Computed values

ScGd$_{3}$O (Pm$\bar{3}$m), +2.4% biaxial (001) strain at constant perpendicular cell length by HISS (remark: not the ground state) → calculated E$_{gap}$ 0.00 eV
Au$_{3}$Sr$_{2}$Ge (R$\bar{3}$m) by SCAN+rVV10 → DOS within ~0.2 eV of E$_{F}$ 0.353 states/eV per atom
BeNaAs (P$\bar{6}$m2) by r²SCAN → direction-averaged hole mass m$_{h}$ (harmonic mean) 0.538 m_0
Bi$_{2}$CuRuO$_{6}$ (R3), pressure: 6 GPa by LDA (remark: not the ground state) → magnetic moment 0.00 μB per atom
SnSeS$_{4}$ (P2/m), pressure: 2 GPa by optB88-vdW → lowest Γ-point phonon frequency excluding acoustic modes (imaginary reported as negative) 77.41 cm^-1
GaInP$_{2}$ (Cmmm) by N12 (remark: without LO-TO splitting) → maximum zone-center phonon frequency (no LO-TO splitting) 387 cm^-1; vs experiment: GaInP2 (alloy, F-43m): highest zone-centre phonon 372 cm⁻¹ (infrared transmission)
AlAgC$_{4}$P$_{2}$N$_{2}$ (Cmm2) by GGA-PBEsol (remark: doubtful) → direction-averaged hole mass m$_{h}$ (harmonic mean) 2.105 m_0
CuRh$_{2}$Si$_{2}$ (P4/mbm) by GGA-PBEsol → heat of formation -0.61 eV atom⁻¹
AgPdTi$_{6}$ (Pm$\bar{3}$) by r²SCAN → heat of formation -0.16 eV atom⁻¹
V2MoRe (F-43m) by MACE-MPA-0 (machine-learned potential) (remark: without LO-TO splitting) → maximum zone-center phonon frequency (no LO-TO splitting) 277 cm^-1
CsSbTe2 (R-3m) by mBJ (remark: doubtful) → direction-averaged hole mass m$_{h}$ (harmonic mean) 0.599 m_0
AgH$_{4}$WNS$_{4}$ (I$\bar{4}$) by MACE-MPA-0+D3(BJ) (machine-learned potential) → mean atomic volume 16.6 Å3/atom